Formula  Symmetry  Case  measured  Method  Result
PdAl2  Fm-3m  -  -  r²SCAN  bulk modulus 121 GPa
monoclinic Ti2Pd3Au4  C2/m, No. 12  -  -  r²SCAN  mean distance from the Ti site to its 12 nearest neighbours 2.820 Å
tetragonal B2GaAl2N5  I-4m2, No. 119  -  -  PBEsol  electron effective mass 0.42 m_e
orthorhombic W3BC3  Imm2, No. 44  -  -  r²SCAN  density 14.06 g/cm³; mean distance to the nearest neighbour 1.874 Å; lattice constant a 2.659 Å; lattice constant b 4.200 Å; lattice constant c 12.65 Å; mean distance from the W site to its first shell of neighbours 2.646 Å
monoclinic FeAu3Cu  C2/c, No. 15  -  -  PBEsol+DMFT  calculated band gap 0.0 eV
Ga7As6Sb  R3m  +1% biaxial strain in the (0001) plane  -  r²SCAN  strain normal to the (0001) plane -0.418 %
C6Al2Cl10N2S4  P-1  at 1.5 GPa  C6Al2Cl10N2S4 (P-1): a = 7.202, b = 7.229, c = 11.284 Å (293 K, X-ray diffraction, on the paper's own axes)  r2SCAN+D3(BJ)  lattice constant a 6.720 Å; lattice constant b 6.964 Å; lattice constant c 11.28 Å; density 2.204 g/cm³; mean distance to the nearest neighbour 1.758 Å; shortest distance from N to its first shell of neighbours 1.338 Å
trigonal Mg2Al2S3Te2  P-3m1, No. 164  -  -  MACE-MPA-0+D3(BJ) (machine-learned potential)  bulk modulus 40 GPa